Simulation summary

compound  space group  case  method  remark  result  measured
WMoTe4  Cc  -  r²SCAN+rVV10  doubtful: it includes the strain energy of another functional's geometry  formation enthalpy -0.2 eV atom⁻¹  -
SrPtSb  P-6m2  +0.75% biaxial strain in the (0001) plane  PET-OMat-S (machine-learned potential)  -  volume per atom 28 Å³/atom  -
WSSe  -  sheet  PBE  doubtful  E_vac − E_VBM 5.0 eV  -
N1 Ta1  P63/mmc, no. 194  -  PET-OMAD-S (machine-learned potential)  without LO-TO splitting  ω_max(Γ) 663 cm⁻¹  -
S3 W1  Pm-3m, no. 221  -  PET-OMAD-S (machine-learned potential)  without LO-TO splitting  ω_max(Γ) 394 cm⁻¹  -
O2 Zr1  Pca21, no. 29  under biaxial strain of -1% in the (001) plane  r2SCAN  doubtful  me* 1.26 m₀  -
Al2 In1 N4 Y1  C2/m, no. 12  -  PET-OMAD-S (machine-learned potential)  without LO-TO splitting  ω_max(Γ) 644 cm⁻¹  -
As1 Co3 Mn3 P1 Sb1  P-6, no. 174  pressure: 5 GPa  PET-OMat-S (machine-learned potential)  -  volume per atom 13 Å³/atom  -
Hf1 S2 Sn1 Te2  -  freestanding sheet, uniaxially strained in-plane by -1.5%, normal to a shortest lattice vector  PBEsol  -  lattice constant a 3.751 angstrom; cell length b 6.693 angstrom; average nearest-neighbor distance ⟨dNN⟩ 2.634 angstrom; height difference Δz between the highest and lowest atoms 3.316 angstrom; minimum distance from Te to its nearest neighbors 2.882 angstrom; maximum first-shell Te–neighbour separation r_max 2.957 angstrom  -
Mn3PtNi8  P4/mmm  -  PET-OMat-S (machine-learned potential)  -  formation enthalpy -0.2 eV atom⁻¹  -
Bi1 Sb1  Fm-3m, no. 225  -  r2SCAN  -  formation enthalpy 0.1 eV atom⁻¹  -
Ag1 As1 S2  R-3, no. 148  -  PBEsol  -  formation enthalpy -0.1 eV atom⁻¹  -
ordered W0.5Mo0.5SeTe  P-6m2, no. 187  -  MACE-MPA-0+D3(BJ) (machine-learned potential)  -  Voigt–Reuss–Hill shear modulus 33.05 GPa; Young's modulus E in the Hill approximation 83.93 GPa; c11 140.8 GPa; c12 32.72 GPa; c13 30.68 GPa; c33 89.59 GPa  -
Na6SiWO8  P2  -  PET-OMAD-S (machine-learned potential)  -  volume per atom 12 Å³/atom  -
Cr1 N4 Nb1 W2  P3m1, no. 156  (0001) in-plane biaxial strain of +2%, no out-of-plane cell relaxation  r2SCAN  -  average nearest-neighbor distance ⟨dNN⟩ 2.156 angstrom; minimum distance from Cr to its nearest neighbors 2.088 angstrom; maximum first-shell Cr–neighbour separation r_max 2.132 angstrom  -
TiNbN2  P4/mmm  -0.8% uniaxial strain along [001]  PBEsol  -  volume per atom 10 Å³/atom  -
Mg14InSb  P-6m2  -  PBE  -  volume per atom 23 Å³/atom  -
Ga1 Th1  Pm-3m, no. 221  -  PBEsol  -  volume per atom 24 Å³/atom  Ga1 Th1 (Pnma): volume 25.58 Å³/atom (diffraction)
C1 Si1 V2  R-3m, no. 166  lattice fixed to that of Nb2CSi  PBEsol  -  average DOS within approximately ±0.2 eV of the Fermi level 1.089 states/eV per atom; Fermi velocity averaged over the Fermi surface 2.762 10⁵ m/s  -
Ru3Mo  Pmmm  -  PBEsol  -  calculated density 11.97 g cm⁻³; average nearest-neighbor distance ⟨dNN⟩ 2.660 angstrom; lattice constant a 2.693 angstrom; cell length b 3.796 angstrom; c 5.417 angstrom; avg. NN distance at the Ru site (8 neighbors) 2.678 angstrom  -
C5 Hf2 Mo3  R-3m, no. 166  -  PBEsol  -  lattice constant a 3.119 angstrom; c 38.70 angstrom; calculated density 10.77 g cm⁻³; average nearest-neighbor distance ⟨dNN⟩ 2.197 angstrom; minimum distance from C to its nearest neighbors 2.174 angstrom; maximum first-shell C–neighbour separation r_max 2.259 angstrom  -
Ag2 As1 K1 O4  I-42m, no. 121  -  PBEsol  -  lattice constant a 5.889 angstrom; c 6.931 angstrom; calculated density 5.440 g cm⁻³; average nearest-neighbor distance ⟨dNN⟩ 2.008 angstrom  a = 5.903, c = 7.082 Å (293 K, diffraction)
PtAgCuIn  Pmmm  -  WC  -  average DOS within approximately ±0.2 eV of the Fermi level 0.396 states/eV per atom; Fermi velocity averaged over the Fermi surface 7.102 10⁵ m/s  -
Cd1 S1 Se2 Zn2  Cm, no. 8  -  PBE  -  minimum distance from Cd to its nearest neighbors 2.566 angstrom; maximum first-shell Cd–neighbour separation r_max 2.668 angstrom  -